First-principles data

According to PW91, WVC2 (space group Pmm2) (remark: doubtful) has a density of states within about 0.4 eV of the Fermi level of 0.621 states/eV per atom.

According to PET-OMat-S+D3(BJ) (machine-learned potential), InSc2GaAl2N6 (space group Cm) has a formation energy of -1.16 eV/atom.

At the PBE+D3(BJ) level, a 2D form of HfPtSe4 (space group C2/m) (1 layer thick) shows an electron affinity of 4.54 eV.

At the DFT-PBEsol level, ordered Sn0.25Ge0.5Si1.25C (space group Pm) (remark: doubtful: the cell and its end members may not have kept one structure) shows an energy of mixing from Ge3Si5C4 and Sn3Si5C4 in the Pm structure of 9.917 meV/atom.

According to DFT-PBE, a neutral native germanium interstitial (Ge_i) in Si2CGe (space group P-4m2) (32 atoms per supercell) has a largest shift of a host atom of 1.145 Å.

According to DFT-PBEsol, a (111) slab of bcc Au (17.8-Å-thick slab) has a mean distance to the nearest neighbour of 2.747 Å, a distance between the film's outermost nuclei of 16.37 Å and a shortest distance between two atoms of 2.679 Å.

At the PET-OMat-S (machine-learned potential) level, substitutional phosphorus on the carbon site (PC) (next to 4 Si) in WSiC2 (space group P3m1) (at a (0001) biaxial strain of -0.5% (ordered structure's axes), site fraction 1/16) shows a substitution energy of 1.08 eV.

According to DFT-PBEsol, ordered GaP0.5As0.5 (space group P3m1) (remark: doubtful: it includes the strain energy of another functional's geometry) has a formation energy of -0.33 eV/atom.

According to DFT (r2SCAN), substitutional titanium on the scandium site (TiSc) (site 1 of 2) in ordered Sc0.75Al0.25N (space group C2/m) (8.33% Ti-doped) has a lattice constant a of 10.26 Å, a lattice constant b of 3.095 Å, a lattice constant c of 5.386 Å, a mean distance from the doped site to its 6 nearest neighbours of 2.133 Å and a change in volume per atom of -1.560 %.

At the DFT-PBEsol level, ordered Sc0.75Ga0.5Al0.75BN3 (space group P3) shows a volume of 9.8 Å³/atom.

At the DFT-PBEsol level, a neutral vacant molybdenum site (VMo) in A15 Mo3Si (space group Pm-3n) (32 atoms per supercell) shows a mean outward shift of the defect site's first shell of neighbours of -0.040 Å and a largest shift of a host atom of 0.142 Å.

At the PBE0@PBE level, the (001) surface of MgTa2O6 (space group P42/mnm) (9.2 Å film) shows an ionization potential of 9.24 eV.

At the SCAN level, a 2D form of 2H-TaS2 (space group P6_3/mmc) (5-layer-thick film) shows a density of states within about 0.2 eV of the Fermi level of 0.719 states/eV per atom.

At the PBE+D3(BJ) level, a 2D form of gamma-InSe (space group R3m) (1 layer thick) shows a formation energy of -0.41 eV/atom.

At the DFT-PBEsol level, Na2Sn5Bi (space group I4/mmm) shows a volume of 26.2 Å³/atom.

According to HSE06@PBE, a 2D form of ordered W0.5Mo0.5SSe (space group Pm) (3-layer-thick film) has a calculated smallest direct gap of 1.839 eV. Experiment gives W0.5Mo0.5SSe (alloy, P63/mmc) an optical gap of 1.74 eV (nanostructure, UV-Vis absorbance).

According to DFT-PBE, a (100) slab of ordered PbS0.8Se0.2 (space group C2/m) (6.2-Å-thick slab) has an ionization potential of 4.67 eV.

According to DFT (LDA), CsKPdBr4 (space group Pmmm) has an electron effective mass of 0.97 m_e.

At the DFT-PBEsol level, Nb2O5 (space group Cmcm) shows a density of 4.513 g/cm³, a mean distance to the nearest neighbour of 1.872 Å, a lattice constant a of 3.794 Å, a lattice constant b of 9.956 Å, a lattice constant c of 10.36 Å and a mean distance from Nb to its 6 nearest neighbours of 2.008 Å. As measured, Nb2O5 (phase not stated) has a density of 4.6 g/cm³ (given as specific gravity).

According to PET-OMat-S+D3(BJ) (machine-learned potential), SiGe2N4 (space group P2_1/m) has a bulk modulus of 196 GPa.

At the HSE03 level, a (010) slab of ordered Si0.5Ge0.5 (space group Imm2) (17.8 Å thick hydrogen-passivated film) shows an ionization potential of 4.75 eV.

According to PBE+D3(BJ), a 2D form of SnCuO2 (space group P4mm) (1 layer thick) has a work function of 5.10 eV.

According to SevenNet-l3i5 (machine-learned potential), hexagonal TaSi2 has a volume of 14.7 Å³/atom. Experiment gives it a volume of 14.47 Å³/atom (diffraction).

At the MACE-MPA-0 (machine-learned potential) level, a (100) slab of ordered Sn0.5Ge0.5O2 (space group Pmn2_1) (7.7-Å-thick slab) shows a surface energy of 1.65 J/m2.